Computed values

* ZrSiC2 (P3m1), +3% uniaxial deformation along [1-100]: HSE06@PBE calculated smallest direct gap 1.439 eV
* La2PbHfO6 (R-3), external pressure of 4 GPa: vdW-DF-cx calculated smallest direct gap 2.566 eV
* t-hafnium dioxide, -2% uniaxial deformation along [001]: PBE calculated smallest direct gap 4.518 eV [experiment: unstrained HfO2 (phase not stated): smallest direct gap = 5.9 eV]
* sulvanite (Cu3VS4): HSE06 calculated smallest direct gap 2.472 eV
* GeS2 (Ibam), +2.4% biaxial strain in the (001) plane: LDA calculated smallest direct gap 1.886 eV
* GaS (R-3m), +2.4% biaxial strain in the (0001) plane: LDA calculated smallest direct gap 0.895 eV [experiment: GaS (3-layer polytype, R-3m): band gap = 2.55 eV (film, room-temperature photoluminescence)]
* ordered SnS1.5Se0.5 (Cm), external pressure of 1.5 GPa: LDA calculated smallest direct gap 0.713 eV
* ordered Mg0.5Zn0.5O (Pmc21): PBE+D2 calculated smallest direct gap 2.155 eV [experiment: Mg0.5Zn0.5O (alloy, P63mc): band gap = 4.5 eV (film)]
* yttrium orthoniobate (Cmmm), external pressure of 4.5 GPa: HSE06@PBE calculated smallest direct gap 4.523 eV [experiment: YNbO4 (C2/c) at ambient pressure: optical gap = 4.1 eV (absorbance spectrum)]
* CdI2-type hafnium disulphide, -3% biaxial (0001) strain at constant perpendicular cell length: GW (G0W0 from PBE) calculated smallest direct gap 2.437 eV
* beta-tungsten silicide, -3.6% biaxial (0001) strain at constant perpendicular cell length: rSCAN calculated smallest direct gap 0.774 eV
* SnGeO2 (P4/nmm): SCAN calculated smallest direct gap 2.243 eV
* AlBN2 (P-6m2), external pressure of 0.5 GPa: HSE06 calculated smallest direct gap 3.608 eV
* ordered Hf0.5Zr0.5O2 (P-4m2): HSE06@PBE calculated smallest direct gap 6.344 eV
* cubic BZO, R3m starting geometry: WC calculated smallest direct gap 3.292 eV [experiment: smallest direct gap = 4.86 eV (cubic perovskite, UV-visible transmittance)]
* Pb2SnI6 (P3m1), +4.5% biaxial strain in the (0001) plane: LDA calculated smallest direct gap 1.803 eV
* indium(III) phosphide (P63mc), at the lattice parameters of InAs: r2SCAN+D4 calculated smallest direct gap 0.555 eV [experiment: InP (P63mc): band gap = 1.42 eV (nanostructure, 300 K, photoluminescence)]
* TiSiC2 (R3m), +3.6% [0001] uniaxial strain, lateral dimensions fixed: LDA calculated smallest direct gap 1.230 eV
* ordered ZnS0.4Se0.4Te0.2 (R3m), ε_biax = +1.6% in the (10-10) plane: revPBE calculated smallest direct gap 0.305 eV
* wurtzite AlP (P63mc): HSE06@PBE calculated smallest direct gap 3.155 eV [experiment: AlP (F-43m): smallest direct gap = 3.62 eV]
* ordered Cd0.75Zn0.25Te0.5Se0.5 (Cmm2), ε_biax = +1% in the (010) plane: PBE0@PBE calculated smallest direct gap 1.895 eV
* Sr4AlVO8 (C2/m): HSE06 calculated smallest direct gap 2.464 eV
* ordered Hf0.8Zr0.2S2, free-standing 2D crystal, in-plane uniaxial ε = +2%, ⊥ shortest lattice translation: LDA calculated smallest direct gap 1.000 eV
* dipotassium sodium aluminum hexafluoride (Fm-3m), ε_biax = +3% in the (110) plane: PBEsol calculated smallest direct gap 6.726 eV